{"formula": "GaLiS₂", "sg": "Pna2₁, no. 33", "xc": "HSE06@PBE", "calculated bandgap [eV]": 4.07, "observed": "band gap = 4.15 eV (orthorhombic Pna21, single crystal, optical absorption)"}
{"formula": "GaScYN₃", "sg": "P3m1, no. 156", "case": "Sn at the Ga position, 1 in 4", "xc": "GGA-PBEsol", "substitutional energy [eV]": 0.83}
{"formula": "Fe3CoPt5Ni3", "sg": "P2/m", "case": "neutral Pt-on-Ni antisite (next to 1 Co, 4 Fe and 7 Pt), 24-atom cell", "xc": "GGA-PBE", "near-Fermi-level density of states (DOS, window half-width ≈ 0.4 eV) [states/eV per atom]": 0.857, "spin polarization P close to the Fermi level [%]": -41.68, "total spin moment per cell [Bohr magnetons]": 30.06, "maximum spin magnetic moment on a single atom [Bohr magnetons]": 3.155}
{"formula": "MoWO6", "sg": "P4mm", "xc": "rSCAN", "remark": "doubtful", "m_e* [m_0]": 0.26}
{"formula": "Na3SbO3", "sg": "I-43m", "case": "neutral Sb vacancy, 28-atom cell, from the pure elements", "xc": "GGA-PBE", "remark": "doubtful: it includes the strain energy of another functional's geometry", "formation enthalpy [eV]": 7.09}
{"formula": "SnHfO₄", "sg": "P-42₁m, no. 113", "xc": "GGA-PBEsol", "a-axis length [Å]": 4.800, "cell length c [Å]": 6.441}
{"formula": "PbTaS₂", "sg": "P6₃/mmc, no. 194", "case": "As at the Pb position, 1 in 8", "xc": "GGA-PBEsol", "a-axis length [Å]": 3.312, "cell length c [Å]": 17.69, "volumetric strain based on volume per atom [%]": -1.311}
{"formula": "(010)-oriented AlBN₂ surface", "sg": "Cm, no. 8", "case": "5.4 Å film", "xc": "GGA-PBEsol", "average nearest-neighbor distance [Å]": 1.561, "slab thickness between the outermost nuclei [Å]": 4.241, "minimum distance between any two atoms [Å]": 1.434}
{"formula": "Mg3Pb3S5Se", "sg": "P3m1", "xc": "GGA-PBEsol", "a-axis length [Å]": 3.926, "cell length c [Å]": 19.73}
{"formula": "ordered Sn₀.₃₇₅Si₀.₆₂₅", "sg": "R3m, no. 160", "case": "Al at the Sn position (site 1 of 3), 1 in 12", "xc": "WC", "remark": "doubtful: it includes the strain energy of another functional's geometry", "substitutional energy [eV]": 0.25}
{"formula": "Cd₂Zn₂Mg₂SSe₅", "sg": "P3m1, no. 156", "xc": "PET-OMAD-S (machine-learned potential)", "E_form [eV/atom]": -0.80}
{"formula": "Ir₂AgMn₉N₃", "sg": "P-3m1, no. 164", "xc": "SevenNet-l3i5 (machine-learned potential)", "E_form [eV/atom]": -0.18}
{"formula": "1T-HfS2", "sg": "P-3m1", "case": "sheet, 1 layer", "xc": "SevenNet-0+D3(BJ) (machine-learned potential)", "cleaving energy [J/m^2]": 0.42}
{"formula": "rock salt NaI", "case": "neutral I interstitial, 32-atom cell", "xc": "mBJ", "total spin moment per cell [Bohr magnetons]": 1, "maximum spin magnetic moment on a single atom [Bohr magnetons]": 0.350}
{"formula": "ordered Ge₀.₂₅Sn₀.₇₅O₂", "sg": "Immm, no. 71", "case": "P at the O position (site 3 of 3), 1 in 16", "xc": "r²SCAN", "total spin moment per cell [Bohr magnetons]": 1, "maximum spin magnetic moment on a single atom [Bohr magnetons]": 0.402}
{"formula": "HfSeTe", "case": "freestanding sheet, under +2% of biaxial strain in its plane", "xc": "GGA-PBE", "remark": "doubtful", "valence band maximum below the vacuum level [eV]": 4.70}
{"formula": "Mo", "case": "(111)-oriented slab, about 13 Å thick, with In for the outermost Mo", "xc": "GGA-PBEsol", "work function [eV]": 4.27}
{"formula": "ordered Sb₂Se₀.₅Te₂.₅", "sg": "P-1, no. 2", "case": "neutral Te monovacancy (site 1 of 3), 30-atom cell", "xc": "r²SCAN+D3(BJ)", "average outward displacement of the defect's nearest neighbors [Å]": -0.165, "maximum host-atom displacement Δr_max [Å]": 0.436}
{"formula": "TaNbMoP3", "sg": "Amm2", "xc": "GGA-PBE", "near-Fermi-level density of states (DOS, window half-width ≈ 0.4 eV) [states/eV per atom]": 0.362}
{"formula": "Th2AsPTe2", "sg": "P-4m2", "xc": "SevenNet-l3i5 (machine-learned potential)", "θ_D from the mean sound velocity [K]": 185.4}
{"formula": "ordered Bi₂S₁.₅Te₁.₅", "sg": "P-1, no. 2", "case": "neutral Bi interstitial, 30-atom cell, from the pure elements", "xc": "PBE+D3(BJ)", "remark": "doubtful", "formation enthalpy [eV]": 1.36}
{"formula": "SnNiCuAg", "sg": "Pmm2, no. 25", "xc": "PW91", "near-Fermi-level density of states (DOS, window half-width ≈ 0.4 eV) [states/eV per atom]": 0.434}
{"formula": "OsSe2", "sg": "Pa-3", "case": "(001) surface, 5.9 Å film", "xc": "PW91", "valence band maximum below the vacuum level [eV]": 4.76}
{"formula": "Ti₂NBr", "sg": "P-6m2, no. 187", "xc": "GGA-PBE", "near-Fermi-level density of states (DOS, window half-width ≈ 0.2 eV) [states/eV per atom]": 0.637, "average v_F [10⁵ m/s]": 2.524, "Hill-averaged shear modulus G_H [GPa]": 86.79, "VRH Young's modulus [GPa]": 211.7, "stiffness matrix element C11 [GPa]": 274.5, "stiffness matrix element C12 [GPa]": 63.73}